At the r2SCAN level, LiBaAuC4 [C2] shows an average volume per atom of 19.1 A^3/atom.
According to r2SCAN, CuSnO3 [Cc] has an average volume per atom of 11.2 A^3/atom.
According to r2SCAN+U, Li4Mn5O10 [C2/m] has an average volume per atom of 9.4 A^3/atom.
At the r2SCAN+rVV10 level, Li11Bi2I5 [R3m] shows an average volume per atom of 27.6 A^3/atom.
According to r2SCAN, LuZrOsCu [P4/nmm] has an average volume per atom of 18.1 A^3/atom.
At the r2SCAN level, LaYSi4 [I-4m2] shows an average volume per atom of 20.6 A^3/atom.
Experiment gives Bi2Te2S (R-3m) a volume of 32.48 Å³/atom (diffraction). According to PBE, tetradymite Bi2Te2S [R-3m] has an average volume per atom of 34.2 A^3/atom.
At the r2SCAN+U level, Cs5Co2F12 [Cmmm] shows an average volume per atom of 19.9 A^3/atom.
At the r2SCAN level, Cs3Fe4(PO4)4 [P1] shows an average volume per atom of 17.2 A^3/atom.
Experiment gives TmCd3 (Cmcm) a volume of 22.60 Å³/atom (diffraction). At the r2SCAN level, TmCd3 [Cmcm] shows an average volume per atom of 22.5 A^3/atom.
According to HSEsol, Tl2ZrBr6 [Fm-3m] has an average volume per atom of 31.6 A^3/atom.
According to r2SCAN, NaInSn2 [P212121] has an average volume per atom of 30.0 A^3/atom.
At the PBE level, CaLa3CuBi4 [R3m] shows an average volume per atom of 33.3 A^3/atom.
Measurements on KAuTe (P63/mmc) find a volume of 30.36 Å³/atom (diffraction). At the r2SCAN level, KAuTe [P-6m2] shows an average volume per atom of 31.7 A^3/atom.
At the PBE level, TiVMn3 [P4/nmm] shows an average volume per atom of 12.2 A^3/atom.
According to PBE, TaRe5B2 [Amm2] (NSP calculation) has an average volume per atom of 12.9 A^3/atom.
In experiments on K2MoCl6 (Fm-3m), the volume is 26.55 Å³/atom (diffraction). At the r2SCAN+U+rVV10 level, K2MoCl6 [I4/mmm] shows an average volume per atom of 26.0 A^3/atom.
According to PBE, sodium silanide (NaSiH3) [Pnma] has an average volume per atom of 12.7 A^3/atom.
In experiments on BaMoO4 (I41/a), the volume is 16.67 Å³/atom (298 K, diffraction). According to r2SCAN, scheelite-type BaMoO4 [I41/a] has an average volume per atom of 16.8 A^3/atom.
According to PBEsol, NiCr2SiO6 [P-1] has an average volume per atom of 9.8 A^3/atom.
Measurements on Hg3Te2Br2 (I213) find a volume of 31.01 Å³/atom (diffraction). At the optB86b-vdW level, Hg3Te2Br2 [R32] shows an average volume per atom of 32.9 A^3/atom.
In experiments on VOF3 (P21/c), the volume is 13.02 Å³/atom (183 K, diffraction). At the r2SCAN+rVV10 level, vanadium(V) oxyfluoride (VOF3) [P21/c] shows an average volume per atom of 12.7 A^3/atom.
At the PBE level, SrLuInBr6 [P-31c] shows an average volume per atom of 39.5 A^3/atom.
According to r2SCAN, MnPdP [P-62m] has an average volume per atom of 14.5 A^3/atom.